DFT results

When the neutral titanium vacancy in Ti₂CN in R3̄m (under +1.5% of biaxial strain in the (0001) plane ({111} on the underlying cubic axes), 28-atom cell, from the pure elements) is calculated with DFT-LDA, the E_f is 6.46 eV.
We ran GGA-PBE on the (010) surface of Ta2AsP in Imm2 (6.8 Å film) and found that its work function is 4.75 eV.
We ran PET-OMAD-S (machine-learned potential) on In₅P₃Sb₂ in I4̄m2 and found that its V/N is 28.8 Å^3/atom.
When cubic sodium bismuthide (110) (5.4 Å film) is calculated with GGA-PBEsol, the avg. NN distance r_NN is 3.136 Å, the film thickness t from the outermost nuclear positions is 3.099 Å and the shortest interatomic contact is 3.102 Å.
We ran GGA-PBE on a neutral O vacancy (6-fold site) in BiCrO3 in R32 (30-atom cell) and found that its total spin moment per cell is 19.96 μ_B and its largest local magnetic moment (spin contribution) is 3.438 μ_B.
We ran DFT-LDA on ε-SnAg₃ (100) (4.8 Å film) and found that its specific surface energy is 1.07 J m-2.
When AlScN₂ (010) in Cm (10.2 Å film) is calculated with GGA-PBEsol, the avg. NN distance r_NN is 1.910 Å, the film thickness t from the outermost nuclear positions is 8.827 Å and the shortest interatomic contact is 1.827 Å.
We ran PET-MAD-S 1.6 (machine-learned potential) on monoclinic gallium(III) oxide and found that its V/N is 10.5 Å^3/atom. When it is measured, the volume is 10.44 Å³/atom (273 K, diffraction).
We ran PW91+U on substitutional antimony on the hafnium site in SnHfO₄ in I4₁/amd (1 in 4) (remark: doubtful) and found that its total spin moment per cell is 0.104 μ_B and its largest local magnetic moment (spin contribution) is 0.027 μ_B.
We ran HSE06@PBE on a 2D form of B₄N₃P in R3̄m (3 layers) (remark: doubtful) and found that its valence band maximum below the vacuum level is 6.52 eV.
We ran PBE+D3(BJ) on a neutral Sn vacancy in alpha-SnO in P4/nmm (32-atom cell, Sn-rich) and found that its E_f is 2.16 eV.
We ran GGA-PBE on Bi substituting for Sn in rhombohedral K2Sn2O3 in R-3m (1 in 8) and found that its unit-cell edge length a is 6.145 Å, its cell parameter along the c axis is 14.38 Å, its avg. dopant–NN distance (3 neighbors) is 2.151 Å and its ΔV/V (per-atom volumes) is -0.638 %.